## monoclinic As<sub>2</sub>Se<sub>3</sub>
r2SCAN+D4 results
formation enthalpy: -0.1 eV atom⁻¹
measured: formation enthalpy = -85.9 kJ/mol (at 298 K, by fluorine combustion calorimetry)

## orthorhombic SnBiBa<sub>3</sub>O<sub>4</sub> [No. 63]
r2SCAN results
formation enthalpy: -2.2 eV atom⁻¹

## orthorhombic ZnCu<sub>2</sub>As<sub>2</sub> [No. 63]
r2SCAN+rVV10 results
calculated E<sub>gap</sub>: 0.0 eV

## RhNbO4 [P-421m]
HSEsol results
magnetic moment per atom: 0.0 Bohr magnetons per atom

## monoclinic VSCl [No. 12]
r2SCAN+rVV10 results
largest atomic magnetic moment: 1.72 μB
magnetisation μ<sub>0M</sub>: 0.39 T
energetic preference for ferromagnetism over the lowest-lying alternative ordering: 2 meV per magnetic atom

## monoclinic Au<sub>2</sub>O<sub>3</sub>Se<sub>3</sub>S [No. 12]
r2SCAN+rVV10 results
formation enthalpy: -0.6 eV atom⁻¹

## bixbyite Ti<sub>2</sub>O<sub>3</sub> [No. 206]
r2SCANh results
largest atomic magnetic moment: 0.72 μB
magnetisation μ<sub>0M</sub>: 0.43 T
energetic preference for ferromagnetism over the lowest-lying alternative ordering: 1 meV per magnetic atom

## monoclinic AgSc<sub>2</sub>O<sub>6</sub>P [No. 4]
r2SCAN+rVV10 results
crystallographic density D<sub>x</sub>: 4.61 g cm⁻³
E<sub>compound</sub> − E<sub>competing</sub> phases: 118 meV per atom
E<sub>coh</sub> per atom: 6.05 eV atom⁻¹

## tetragonal PdMnNb<sub>2</sub> [No. 139], double counting: fixed, bands: r2scan, kelvin: 600
r2SCAN+DMFT at 600 K with a fixed double counting, paramagnetic results
DMFT spectral gap in the paramagnetic state: 0.0 eV
DMFT mass enhancement 1/Z: 1.50
DMFT electronic specific heat coefficient per formula unit: 13.4 mJ/(mol K²)
largest long-time local moment (z component, paramagnetic DMFT): 0.90 μB
maximum DMFT instantaneous local moment √⟨m_z²⟩: 2.18 μB

## CrNb2O3 [P4/mmm], double counting: fixed, bands: r2scan, kelvin: 600
r2SCAN+DMFT at 600 K with a fixed double counting, paramagnetic results
DMFT spectral gap in the paramagnetic state: 0.0 eV
largest long-time local moment (z component, paramagnetic DMFT): 1.75 μB
maximum DMFT instantaneous local moment √⟨m_z²⟩: 2.31 μB

## cubic AgMn<sub>8</sub>La<sub>20</sub>C<sub>12</sub>Sb<sub>7</sub> [No. 225]
r2SCAN results
remark: the magnetic order is undecided
magnetic moment per atom: 0.0 Bohr magnetons per atom

## monoclinic SnCa<sub>3</sub>O<sub>4</sub> [No. 11]
r2SCAN results
formation enthalpy: -2.7 eV atom⁻¹

## cubic PoTeSe [No. 198]
rev-vdW-DF2 results
crystallographic density D<sub>x</sub>: 7.03 g cm⁻³
E<sub>compound</sub> − E<sub>competing</sub> phases: 188 meV per atom
density of states at the Fermi energy: 0.37 per eV per atom

## orthorhombic ScNaGeS<sub>4</sub> [No. 62]
r2SCAN results
high-frequency dielectric constant ε<sub>∞</sub> (r2SCAN): 5.69

## Sr3Mo2O7 [C2/c]
r2SCAN+U results
largest atomic magnetic moment: 1.02 μB
magnetisation μ<sub>0M</sub>: 0.00 T
energetic preference for ferromagnetism over the lowest-lying alternative ordering: -99 meV per magnetic atom

## tetragonal Mn<sub>3</sub>MgGeSe<sub>2</sub> [No. 129]
r2SCAN results
largest atomic magnetic moment: 4.08 μB
magnetisation μ<sub>0M</sub>: 0.00 T
energetic preference for ferromagnetism over the lowest-lying alternative ordering: -311 meV per magnetic atom

## monoclinic Zn<sub>2</sub>Lu<sub>2</sub>O<sub>5</sub> [No. 12]
r2SCAN results
V/N: 13 Å³/atom

## hexagonal Zr<sub>5</sub>CSb<sub>3</sub> (10-10) surface [No. 193]
r2SCAN results
surface energy per unit area: 1.2 J/m2

## tetragonal MoFrO<sub>3</sub>F [No. 76]
r2SCAN+rVV10 results
V/N: 17 Å³/atom

## IrSi2O6 [P-1], no spin
r2SCAN+rVV10 results
V/N: 12 Å³/atom

## MgCo2Be8Si [I-42d]
r2SCAN results
G: 160 GPa
modulus of elasticity in tension: 353 GPa

## Zr7C2 [R3m]
r2SCAN results
formation enthalpy: -0.5 eV atom⁻¹

## Ga4GeSb2Se [I-42m]
r2SCAN+rVV10 results
crystallographic density D<sub>x</sub>: 5.39 g cm⁻³
E<sub>compound</sub> − E<sub>competing</sub> phases: 27 meV per atom
E<sub>coh</sub> per atom: 3.31 eV atom⁻¹

## Fe2Cr2O9 [C2/m]
r2SCAN+U+rVV10 results
crystallographic density D<sub>x</sub>: 3.08 g cm⁻³
E<sub>compound</sub> − E<sub>competing</sub> phases: 90 meV per atom

## Sc2Ga3N5 [P3m1]
r2SCAN results
V/N: 11 Å³/atom

## Sn3InBaCs3 (010) surface [No. 15]
r2SCAN results
surface energy per unit area: 0.2 J/m2

## monoclinic RuCo<sub>5</sub>La<sub>4</sub> [No. 5]
r2SCAN results
V/N: 20 Å³/atom

## K5Ag6TbCu2F32 [P2]
GW (G0W0@r2SCAN) results
remark: 4f levels left out
calculated E<sub>gap</sub>: 5.6 eV

## orthorhombic Al<sub>3</sub>YS<sub>6</sub> [No. 61]
r2SCAN+rVV10 results
magnetic moment per atom: 0.0 Bohr magnetons per atom

## tetragonal Ru<sub>2</sub>Fe<sub>8</sub>Ba<sub>5</sub>As<sub>10</sub> (001) surface [No. 87]
r2SCAN results
surface energy per unit area: 1.0 J/m2

## Mo2Ni3Si [P63/mmc]
r2SCAN results
remark: the magnetic order is undecided
largest atomic magnetic moment: 0.42 μB
magnetisation μ<sub>0M</sub>: 0.23 T
magnitude of the spin polarization at the Fermi level: 16 %
energetic preference for ferromagnetism over the lowest-lying alternative ordering: 0.0 meV per magnetic atom

## orthorhombic SrBr<sub>2</sub> (211) surface [No. 61]
r2SCAN results
ionisation energy: 6.9 eV